SnGe2N4 [No. 11], Ga_Ge defect (site 1 of 2), on 1 of 12 sublattice sites | DFT (PBEsol) | lattice constant a 8.298 Å | lattice constant b 3.188 Å | lattice constant c 8.331 Å | mean distance from the doped site to its 4 nearest neighbours 1.911 Å | change in volume per atom 0.451 %
NiPtGeSi [No. 26] | DFT (PBEsol) | lattice constant a 3.516 Å | lattice constant b 5.894 Å | lattice constant c 5.414 Å | density 10.49 g/cm³ | mean distance to the nearest neighbour 2.342 Å | shortest distance between two atoms 2.331 Å
AgCd2AlTe4 [Pmm2], Bi substituting for Te (next to 1 Ag, 1 Al and 2 Cd), 1 in 16 | DFT (r2SCAN) | lattice constant a 4.475 Å | lattice constant b 9.116 Å | lattice constant c 6.516 Å | mean distance from the doped site to its 4 nearest neighbours 2.777 Å | change in volume per atom 0.043 %
AgCo [No. 166], Co_Ag^0 defect, 32-atom simulation cell | DFT (PBEsol) | mean outward shift of the defect site's first shell of neighbours -0.081 Å | largest shift of a host atom 0.140 Å
LiH4N3C3O4 [No. 2] | PBE+D3(BJ) | mean electron mass 2.95 electron masses
1T-PtTe2, Te_i^0 defect, 27-atom simulation cell | DFT (PBEsol) | density of states within about 0.4 eV of the Fermi level 0.452 states/eV per atom
MnNbO4 [Cmmm], Ti substituting for Mn, 1 in 4 | DFT (PBE) (remark: not the ground state) | lattice constant a 6.575 Å | lattice constant b 6.896 Å | lattice constant c 3.033 Å | mean distance from the doped site to its 4 nearest neighbours 1.955 Å | change in volume per atom -1.541 %
Sr2ZnN2 [I4/mmm], Sc substituting for Sr, 1 in 10 | DFT (r2SCAN) | net spin moment of the cell 0.999 μB | largest spin moment on one atom 0.114 μB
WHfTe8 [No. 89] | RPBE | density of states within about 0.2 eV of the Fermi level 0.335 states/eV per atom
MgAl [R-3m], Ge substituting for Al, 1 in 16 | DFT (PBE) | density of states within about 0.4 eV of the Fermi level 0.434 states/eV per atom
alumotantite (TaAlO4), Cl_O defect (next to 1 Al and 2 Ta), x_Cl = 6.25% | DFT (r2SCAN) | lattice constant a 4.580 Å | lattice constant b 11.32 Å | lattice constant c 4.858 Å | mean distance from the doped site to its 3 nearest neighbours 2.376 Å | change in volume per atom 4.450 %
wurtzite AlSb | PET-OMat-S (machine-learned potential) | volume 30 Å³ per atom [experimental value: AlSb (F-43m): volume 28.86 Å³/atom (diffraction)]
marcasite-type RuSb2 [Pnnm], Pt substituting for Ru, 1 in 8 | hybrid DFT (HSE06) | calculated gap between filled and empty levels 0.149 eV
δ-WN [P-6m2], (11-20) surface, 7.2 Å film | DFT (PBE) | mean distance to the nearest neighbour 2.139 Å | distance between the film's outermost nuclei 5.593 Å | shortest distance between two atoms 2.100 Å
antiperovskite Li3OCl, F_O defect, on 1 of 8 sublattice sites | hybrid DFT (HSE06) (remark: doubtful) | net spin moment of the cell 0.000 μB | largest spin moment on one atom 0.000 μB
RhMnP4 [No. 10], (110) surface plane, d_slab = 4.8 Å | DFT-LDA (remark: doubtful) | mean distance to the nearest neighbour 2.210 Å | distance between the film's outermost nuclei 2.709 Å | shortest distance between two atoms 2.179 Å